Simulation summary

At the r2SCAN level, AuIn2Sb2 in Aea2 shows an average volume per atom of 25 Å^3/atom. At the WC level, MgCdS₂ in P3m1 (at 2 GPa) shows an average volume per atom of 23 Å^3/atom. At the PET-OMat-S (machine-learned potential) level, ZrHf₃Si₄ in Pmm2 shows an average volume per atom of 18 Å^3/atom. According to PBE, HoCoB₄ in Pbam has an average volume per atom of 9 Å^3/atom. At the r2SCAN+rVV10 level, WSnS₄ in P6̄m2 shows an average volume per atom of 20 Å^3/atom. According to LDA, CuScI₃Br in Cm has an average volume per atom of 30 Å^3/atom. According to PBE, MgZnO₂ in Cm (+0.75% uniaxial strain along [100]) has an average volume per atom of 12 Å^3/atom. According to SevenNet-l3i5 (machine-learned potential), In₃PAs₂ in P3m1 (-1.5% biaxial strain in the (0001) plane) has an average volume per atom of 28 Å^3/atom. According to MACE-MPA-0 (machine-learned potential), La2GaScO6 in P4/mmm (at 20 GPa) has an average volume per atom of 12 Å^3/atom. Experiment gives unstrained NiSi (Pnma) a volume of 12.15 Å³/atom (diffraction). According to GFN1-xTB (tight binding), B31 NiSi (+1% biaxial strain in the (001) plane) (remark: doubtful: it relaxed to a cell whose proportions differ from the given one's by over 8%) has an average volume per atom of 14 Å^3/atom. According to PBEsol, ilmenite-type ZnGeO₃ in R3̄ (at 1.5 GPa) has an average volume per atom of 10 Å^3/atom. At the PBE+D3(BJ) level, Nb₂S₃Se in P6̄m2 shows an average volume per atom of 19 Å^3/atom.